Simulation summary

According to MACE-MPA-0 (machine-learned potential), Fe3RuNi8 (space group C2/m) has a volume of 11.5 Å³/atom.

At the r²SCAN-L level, Rh3Zn2Bi (space group P-3m1) shows a volume of 15.7 Å³/atom.

At the MACE-MPA-0 (machine-learned potential) level, Mn3P (space group Cmcm) (-1.6% [010] uniaxial strain) shows an energy relative to the unstrained cell of 2.164 meV/atom and a uniaxial stress, positive in tension of -3.755 GPa.

According to PBEsol, Zr2GeAs3 (space group P-4m2) has a density of states within about 0.2 eV of the Fermi level of 0.324 states/eV per atom, a shear modulus (Hill average) of 53.89 GPa, a Young's modulus (Hill average) of 140.7 GPa, an elastic constant C11 of 201.8 GPa, an elastic constant C12 of 91.44 GPa and an elastic constant C13 of 65.69 GPa.

According to PET-OMat-S (machine-learned potential), YFeC2 (space group Cc) has a formation energy of -0.32 eV/atom.

At the LDA level, PbAt2 (space group R-3m) shows a formation energy of -0.67 eV/atom.

According to HLE17, Sn3PtS6Se2 (space group P3m1) has a hole mass (harmonic mean over directions) of 1.918 m_e.

At the PBEsol level, B7N2P5 (space group I-4m2) shows a formation energy of -0.33 eV/atom.

According to PBEsol, Ag5Cu2 (space group I4/mmm) has a density of states within about 0.2 eV of the Fermi level of 0.282 states/eV per atom, a shear modulus (Hill average) of 36.77 GPa, a Young's modulus (Hill average) of 100.8 GPa, an elastic constant C11 of 179.5 GPa, an elastic constant C12 of 87.19 GPa and an elastic constant C13 of 122.0 GPa.

At the r²SCAN level, cubic tungstia (remark: doubtful) shows a hole mass (harmonic mean over directions) of 1.654 m_e.

According to HSE06, TaW2N3 (space group R32) has a formation energy of -0.44 eV/atom.

At the PBEsol level, BaCu3O4 (space group Cmmm) (-0.75% [100] uniaxial strain) (remark: doubtful) shows a largest spin moment on one atom of 0.181 μB and an energy relative to the unstrained cell of 0.530 meV/atom.

According to optB88-vdW, sulfur(VI) oxide (SO3) (space group P21/c) has a hole mass (harmonic mean over directions) of 3.443 m_e.

At the PET-OMAD-S (machine-learned potential) level, Zr2Ti3Si4 (space group P21/c) shows a shear modulus (Hill average) of 96.41 GPa, a Young's modulus (Hill average) of 234.2 GPa, a Poisson's ratio (Hill average) of 0.215, a longitudinal speed of sound in a polycrystal of 7.215 km/s, a transverse speed of sound in a polycrystal of 4.349 km/s and an elastic Debye temperature of 569.7 K.

According to PBEsol, TiNb2Mo3 (space group Cmmm) (+0.75% biaxial strain in the (010) plane) has a density of states within about 0.2 eV of the Fermi level of 1.009 states/eV per atom, an energy relative to the unstrained cell of 0.955 meV/atom and a mean in-plane stress, positive in tension of 1.558 GPa.

According to r²SCAN, TiAu4 (space group I4/m) has a lattice constant a of 6.525 Å, a lattice constant c of 3.981 Å, a density of 16.37 g/cm³ and a mean distance to the nearest neighbour of 2.809 Å. Measurements on it find a = 6.46, c = 3.976 Å (X-ray diffraction).

At the LDA level, germanium(II) selenide (GeSe) (space group P63/mmc) (+1.2% (10-10) biaxial strain) shows a volume of 21.5 Å³/atom. Measurements on unstrained GeSe (Pnma) find a volume of 22.91 Å³/atom (diffraction).

According to HSE06+D3(BJ), C3H20N4Se10 (space group Fmm2) has a volume of 15.2 Å³/atom.

According to PBEsol, Pd2Cu7Sn3 (space group P3m1) has a density of states within about 0.4 eV of the Fermi level of 0.269 states/eV per atom.

According to LDA (VWN), EuPt4Ag (space group F-43m) (remark: not the ground state) has a spin polarisation near the Fermi level of 58.29 % and a largest spin moment on one atom of 6.484 μB.

According to PBEsol, Fr3HF2 (space group P-3m1) has an elastic constant C13 of 13.74 GPa, an elastic constant C33 of 27.32 GPa, an elastic constant C44 of 12.11 GPa, a Poisson's ratio (Hill average) of 0.285, a longitudinal speed of sound in a polycrystal of 2.134 km/s and a transverse speed of sound in a polycrystal of 1.170 km/s.

At the HSE06 level, MgTiAg4 (space group Cmmm) shows a bulk modulus of 98 GPa.

At the MN15-L level, MgCd3SeTe3 (space group P3m1) (-3.6% (0001) biaxial strain) shows a median energy of the optical transitions of 4.905 eV.

At the r²SCAN+rVV10 level, CoPd5C2 (space group C2) shows a volume of 12.3 Å³/atom.